| compound | space group | case | method | remark | result | observed |
|---|---|---|---|---|---|---|
| SnSiO4 | Cmmm | in the unit cell of TiSiO4 | GW (G0W0 from PBE) | - | calculated smallest direct gap 5.458 eV | - |
| Ga5InAs6 | P3m1 | uniaxial [0001] strain of -1% | GFN1-xTB (tight binding) | - | volume 24.1 Å³ per atom | - |
| HfAlC2 | R-3m | -1% biaxial strain in the (0001) plane | DFT-PBE | - | strain normal to the (0001) plane 0.770 % | - |
| wurtzite InN | P63mc | - | DFT-PBEsol | - | volume 15.5 Å³ per atom | volume 15.39 Å³/atom (diffraction) |
| Ge-IV | - | - | DFT-PBE | - | bulk modulus 58 GPa | Ge (phase not stated): bulk modulus 75.4 GPa (273 K, cubic, from single-crystal elastic constants) |
| Ta2O5 | Cmmm | under biaxial strain of -1.5% in the (010) plane, other dimensions fixed | DFT-PBEsol | doubtful | mean electron mass 0.38 electron masses | - |
| CdCl2-type NiCl2 | R-3m | at 1.5 GPa | PBE+D3(BJ) | - | lowest optical phonon at the zone centre (negative if imaginary) 175.2 cm⁻¹ | - |
| Co3PtGe2Si2 | Pm | uniaxial [001] strain of +1% | DFT-PBEsol | - | volume 12.9 Å³ per atom | - |